Calculated properties

formula	symmetry	system	experimental value	theory	remark	result
ZrAl5C6	C2/m	+3% shear strain between [010] and [001]	-	DFT (r2SCAN)	-	density of states within about 0.4 eV of the Fermi level 0.499 states/eV per atom; energy relative to the unstrained cell 1.808 meV/atom; shear stress 1.836 GPa
Ru2NbTi	P4/mmm	-	-	WC	doubtful: it includes the strain energy of another functional's geometry	formation energy -0.46 eV/atom
Al2Ga2InYP6	Cm	-	-	MACE-MPA-0 (machine-learned potential)	without LO-TO splitting	highest zone-center phonon frequency 412 cm-1
ZnMg2O3	Immm	(010) in-plane biaxial strain of +2%	-	DFT-PBE	-	static dielectric constant 19.0
CdCl2-type CoCl2	-	-	ordered moment 3.1 μB (rhombohedral, for Co, neutron diffraction)	DFT (LDA)	-	largest spin moment on one atom 2.476 μB
TaLuO4	P-4m2	-	-	DFT (r2SCAN)	doubtful: it includes the strain energy of another functional's geometry	formation energy -3.35 eV/atom
GaSrGeH	P3m1	(10-10) in-plane biaxial strain of +1%	-	DFT (r2SCAN)	-	calculated band gap 0.80 eV
Ir2NbTa	P4/mmm	(001) in-plane biaxial strain of +1.6%	-	MACE-MPA-0 (machine-learned potential)	-	lowest optical phonon at the zone centre (negative if imaginary) 68.65 cm⁻¹
CsRbCl2	P4/mmm	-	-	DFT-PBE	-	elastic constant C33 35.81 GPa; elastic constant C44 4.41 GPa
ReMoTa2S8	Cm	(100) in-plane biaxial strain of +2.4%	-	DFT (LDA)	doubtful	density of states within about 0.4 eV of the Fermi level 0.236 states/eV per atom
hexagonal CdTe	-	-	CdTe (F-43m): volume 34.01 Å³/atom (diffraction)	DFT-PBE	-	volume 35.9 Å³/atom
fluorite-type SrCl2	Fm-3m	-	shear modulus 14.69 GPa (fluorite, 300 K, Hill average from single-crystal constants, resonance), C11 68 GPa (fluorite, single crystal, 300 K, ultrasonic), C12 16 GPa (fluorite, single crystal, 300 K, ultrasonic), C44 9.72 GPa (195 K, ultrasonic pulse echo)	DFT (r2SCAN)	-	shear modulus (Hill average) 15.37 GPa; Young's modulus (Hill average) 40.61 GPa; elastic constant C11 74.05 GPa; elastic constant C12 19.75 GPa; elastic constant C44 10.30 GPa